Simulation summary

DFT-r2SCAN run on YCo4Si in P-6m2 finished: net magnetic moment = 0.9 μB per atom [experiment: YCo4Si (alloy, P6/mmm): saturation moment per atom = 0.4491 μB (5 K, SQUID saturation magnetisation)]
DFT-PBE run on tetragonal Ba1 Fe2 P1 Sb1 in #107 (remark: doubtful: it includes the strain energy of another functional's geometry) finished: formation energy = -0.4 eV per atom
DFT-PBEsol run on CdI2-type PdTe2, under biaxial strain of -3% in the (0001) plane finished: strain normal to the (0001) plane = 3.683 %
DFT (LDA) run on NiAs-type CrTe in P63/mmc, spins alternating (10-10) planes finished: net magnetic moment = 0.0 μB per atom [experiment: CrTe (P63/mmc): saturation moment per atom = 1.25 μB]
DFT-PBEsol run on rhombohedral Fe1 Pd1 in #166 finished: density of states within about 0.2 eV of the Fermi level = 0.836 states/eV per atom, mean Fermi velocity = 3.942 10⁵ m/s, spin polarisation near the Fermi level = -66.79 %, largest spin moment on one atom = 2.855 μB [experiment: Fe1 Pd1 (CuAu (L1_0) type, ordered, P4/mmm): ordered moment = 2.9 μB (for Fe, extrapolated to 0 K, neutron diffraction and magnetization)]
HSE06@PBE run on trigonal N2 Si1 Zn1 in #156 finished: computed band gap = 2.1 eV
HSE06@PBE run on LiNbO3-type LiTaO3, -1.6% uniaxial strain parallel to [0001] finished: computed smallest direct gap = 5.789 eV [experiment: unstrained LiTaO3 (R3c): smallest direct gap = 4.9 eV (298 K)]
SevenNet-l3i5 (machine-learned potential) run on tetragonal Mo6 Ta1 Ti1 in #123, +1% uniaxial strain parallel to [100] finished: volume = 16 Å³ per atom
DFT (LDA) run on zinc-blende ZnS finished: volume = 19 Å³ per atom [experiment: volume = 19.78 Å³/atom (diffraction)]
SevenNet-0 (machine-learned potential) run on orthorhombic F4 Mg1 Zn1 in #65 (remark: without LO-TO splitting) finished: highest zone-center phonon frequency = 484 cm⁻¹
DFT-PBE run on WMoN2 in P3m1 finished: volume = 10 Å³ per atom
HSEsol run on monoclinic Bi1 Sb3 Se4 Te2 in #6, (001)-plane biaxial strain: +3%, cell clamped out of plane finished: computed band gap = 0.6 eV
DFT-PBE run on Nb1 S2 Se2 W1, ultrathin sheet, +1.6% in-plane biaxial strain (remark: doubtful) finished: work function = 5.5 eV
DFT (LDA) run on trigonal Hf1 O1 S1 Sn1 in #156 (remark: without LO-TO splitting) finished: highest zone-center phonon frequency = 436 cm⁻¹
DFT-PBEsol run on Sr2CuCrO4 in P4/mmm (remark: not the ground state) finished: formation energy = -2.0 eV per atom
DFT-PBEsol run on orthorhombic K1 O6 Sc1 Ti2 in #38 finished: lattice constant a = 7.625 Å, lattice constant b = 5.410 Å, lattice constant c = 5.673 Å, density = 3.913 g/cm³, mean distance to the nearest neighbour = 1.957 Å